Computed values

Crystal  Symmetry  Method  Remark  Bulk modulus [GPa]  expt.
cubic BaSnO3  Pm-3m  HSE06 hybrid DFT  -  157  bulk modulus = 176 GPa (cubic perovskite, powder, 300 K, high-pressure synchrotron x-ray diffraction)
Pd-Au-Sn compound PdAuSn4  P4/mmm  DFT (PBEsol)  -  86  -
Nb-Ir-Pb compound NbIrPb  F-43m  DFT (PBEsol)  -  175  -
Ca-Pd-In-Sn compound Ca3PdIn3Sn2  P-62m  DFT (PBEsol)  -  55  -
CoSiGe  F-43m  PET-OMat-S (machine-learned potential)  -  147  -
Cr-Fe compound Cr3Fe  R-3m  DFT (PBEsol)  -  265  -
LaYFe2CSi2  Cm  HSE06 hybrid DFT  -  111  -
Fe-Pd-Pt compound Fe4PdPt4  I4/mmm  EAM (force field)  -  220  -
barium yttrium oxide  Fd-3m  HSE06 hybrid DFT  -  113  -
La-Au-Zn-Ga compound LaAu2ZnGa  F222  r2SCAN meta-GGA  -  98  -
molybdenum zinc indium fluoride (MoZnInF6)  P312  MACE-MPA-0 (machine-learned potential)  -  32  -
Mg-Cd-Y-Cu compound Mg2CdY3Cu3  Amm2  DFT (PBEsol)  -  70  -
platinum nickel boride (Pt2Ni3B2)  C2/m  DFT (PBEsol)  -  264  -
Sc6AsP2Sb3  C2/m  MACE-MPA-0 (machine-learned potential)  -  76  -
Pb6S2Se3Te  C2/m  PET-MAD-S 1.6 (machine-learned potential)  -  34  -
Zr4AgZn  P4/mmm  DFT (PBEsol)  -  110  -
PdSe2  Pa-3  DFT (PBEsol)  doubtful: differences from other cells or methods may come from unequal k-meshes, smearings or other settings  97  -
Y-Ir-Ni compound Y2IrNi  Amm2  DFT (PBEsol)  -  100  -
Sc2CuGa2  C2/m  PET-OMat-S (machine-learned potential)  -  84  -
La-Cu-Sn compound La2CuSn6  Amm2  DFT (PBEsol)  -  66  -
Y-In-Al compound Y5InAl4  P4/mmm  DFT (PBEsol)  -  68  -
LaY3O6  Cm  r2SCAN meta-GGA  -  135  -
titanium iron cobalt antimonide (Ti2FeCoSb2)  R3m  r2SCAN meta-GGA  doubtful  129  -
Ra2NaAg3Si2S8  P2  PET-MAD-S 1.6 (machine-learned potential)  -  45  -